Calculated properties

Task: estimate the PBEsol result for the hafnium titanium niobium nitride HfTi3NbN5 [Imm2, No. 44].
Answer: formation enthalpy -1.80 eV atom⁻¹

Q: What does PBE give for fluorite-type CoSi2 [Fm-3m, No. 225]?
A: The formation enthalpy is -0.47 eV atom⁻¹.
As measured, it has a formation enthalpy of -23.6 kcal/mol (CaF2 type, 298 K).

Q: What does LDA give for Sn2SiGeO8 [Imm2, No. 44] (remark: doubtful: it includes the strain energy of another functional's geometry)?
A: The formation enthalpy is -2.21 eV atom⁻¹.

Task: estimate the PET-OMAD-S (machine-learned potential) result for TiNbCN [I-4m2, No. 119].
Answer: formation enthalpy -1.23 eV atom⁻¹

Q: What does r2SCAN give for In2AlGaS6 [R3] (remark: doubtful: it includes the strain energy of another functional's geometry)?
A: The formation enthalpy is -0.81 eV atom⁻¹.

Task: estimate the PBEsol result for the gallium aluminum oxide GaAlO3 [Cm, No. 8].
Answer: formation enthalpy -2.53 eV atom⁻¹

Task: estimate the PBE result for SnGeO4 [Cmmm] (remark: doubtful: it includes the strain energy of another functional's geometry).
Answer: formation enthalpy -1.40 eV atom⁻¹

Task: estimate the PBEsol result for Sr3CuFe2O6 [Pmmm].
Answer: formation enthalpy -1.98 eV atom⁻¹

Task: estimate the r²SCAN+D3(BJ) result for Hf3S2Se2Te2 [C2, No. 5].
Answer: formation enthalpy -1.46 eV atom⁻¹

Task: estimate the PET-OMat-S+D3(BJ) (machine-learned potential) result for Si3Ge3N8 [Pm].
Answer: formation enthalpy -0.73 eV atom⁻¹

Q: What does PET-OMat-S (machine-learned potential) give for Nb3Ir [Pm-3n]?
A: The formation enthalpy is -0.44 eV atom⁻¹.

Task: estimate the r2SCAN result for SnC3Si12 [I-4m2, No. 119].
Answer: formation enthalpy 0.35 eV atom⁻¹

Q: What does PBE+D3(BJ) give for a freestanding sheet of ordered GaSe0.25S0.75 [Cm, No. 8] (1-layer-thick film)?
A: The formation enthalpy is -0.63 eV atom⁻¹.

Task: estimate the MACE-MPA-0+D3(BJ) (machine-learned potential) result for a freestanding sheet of BiSbSeTe2 [R3m, No. 160] (1-layer-thick film).
Answer: formation enthalpy -0.16 eV atom⁻¹

Task: estimate the PBE+D3(BJ) result for Nb2W2S7Se [Pm, No. 6].
Answer: formation enthalpy -1.02 eV atom⁻¹

Q: What does SevenNet-0 (machine-learned potential) give for the palladium telluride PdTe2 [P-3m1, No. 164]?
A: The formation enthalpy is -0.37 eV atom⁻¹.
In the lab, it shows a formation enthalpy of -75.75 kJ/mol, or -0.2617 eV/atom (298.15 K, solution calorimetry).

Task: estimate the PBE result for Nb6AsP5 [Imm2, No. 44] (remark: doubtful: it includes the strain energy of another functional's geometry).
Answer: formation enthalpy -0.97 eV atom⁻¹

Task: estimate the r²SCAN+rVV10 result for PbSeO3 [P21/m] (remark: doubtful: it includes the strain energy of another functional's geometry).
Answer: formation enthalpy -1.20 eV atom⁻¹
Experimentally, PbSeO3 (P21/m) has a formation enthalpy of -537.6 kJ/mol, or -1.114 eV/atom (monoclinic, 298 K).

Task: estimate the LDA result for elpasolite Rb2NaScF6.
Answer: formation enthalpy -3.55 eV atom⁻¹

Task: estimate the r2SCAN result for Zr5ScGaTe2 [Amm2].
Answer: formation enthalpy -0.74 eV atom⁻¹

Q: What does PBE give for C54 TiSi2 [Fddd] (remark: doubtful: it includes the strain energy of another functional's geometry)?
A: The formation enthalpy is -0.55 eV atom⁻¹.
Measurements on it find a formation enthalpy of -171 kJ/mol, or -0.591 eV/atom (solute-solvent drop calorimetry).

Task: estimate the PBE result for Ba2LaTaO6 [C2/m] (remark: doubtful: it includes the strain energy of another functional's geometry).
Answer: formation enthalpy -3.20 eV atom⁻¹

Q: What does LDA give for La3Pb7 intermetallic [Cmmm, No. 65]?
A: The formation enthalpy is -0.60 eV atom⁻¹.

Q: What does MACE-MPA-0 (machine-learned potential) give for Zn5CdS2Se4 [R3, No. 146]?
A: The formation enthalpy is -0.71 eV atom⁻¹.

Q: What does PBE give for PtNiAl2 intermetallic [Pmn2_1, No. 31]?
A: The formation enthalpy is -0.76 eV atom⁻¹.

Q: What does MACE-MPA-0 (machine-learned potential) give for CuAl2O4 spinel?
A: The formation enthalpy is -2.41 eV atom⁻¹.
In experiments on it, the formation enthalpy is -1824 kJ/mol, or -2.701 eV/atom (powder, DSC of the reaction with CO).

Task: estimate the PBEsol result for RbReN2F2 [C2/c].
Answer: formation enthalpy -1.08 eV atom⁻¹

Q: What does r2SCAN give for ordered Sn0.5Ge0.5 [P-3m1, No. 164]?
A: The formation enthalpy is 0.15 eV atom⁻¹.

Q: What does r²SCAN+rVV10 give for InAl2As2Sb [P3m1, No. 156]?
A: The formation enthalpy is -0.36 eV atom⁻¹.

Task: estimate the rev-vdW-DF2 result for GeSb2SeTe3 [R3m, No. 160].
Answer: formation enthalpy -0.16 eV atom⁻¹

Task: estimate the LDA result for Na8Tl2Cl7FBr2 [Pm, No. 6] (remark: doubtful: it includes the strain energy of another functional's geometry).
Answer: formation enthalpy -1.80 eV atom⁻¹

Task: estimate the LDA result for In4AlGaP3As3 [Cm] (remark: doubtful: it includes the strain energy of another functional's geometry).
Answer: formation enthalpy -0.26 eV atom⁻¹